Compound	Space group	System	Method	Remark	Result	expt.
TiCuCdSe4	#82	-	SCAN	doubtful: it includes the strain energy of another functional's geometry	ΔH_f -0.6 eV per atom	-
Sn3Pu	#221	-	PBEsol+SOC	not the ground state	electronic DOS in a window of about ±0.2 eV centered on the Fermi energy 1.520 states/eV per atom; maximum local spin moment 4.683 μ_B; largest orbital moment magnitude on any atom 2.126 μ_B	-
VScB2O6	#148	-	r2SCAN meta-GGA	-	ΔH_f -3.0 eV per atom	-
InNaGeS4	#82	-	HSE06 hybrid DFT	-	ΔH_f -0.7 eV per atom	-
2H-TaSe2	#194	-1% [11-20] uniaxial strain	r2SCAN+D3(BJ)	-	c-axis lattice parameter 12.99 Å; volumetric mass density 8.478 g/cm^3; mean nearest-neighbor separation 2.586 Å; smallest first-neighbour distance of selenium 2.586 Å; maximum first-shell bond length around selenium 2.595 Å; average transverse strain 0.205 %	unstrained TaSe2 (2H, P63/mmc): density 8.66 g/cm³; unstrained TaSe2 (P63/mmc): a = 3.437, c = 12.8 Å (powder XRD)
LiNiMg2	#225	-	HSE12s	-	B_0 54 GPa	-
Ag2ScNaCl6	#146	external pressure of 6 GPa	DFT (PBEsol)	-	a 6.503 Å; c-axis lattice parameter 16.73 Å; volumetric mass density 4.035 g/cm^3; mean nearest-neighbor separation 2.459 Å	-
SnMgLi2Se4	#82	-	r2SCAN meta-GGA	-	atomic volume 26 Å^3/atom	-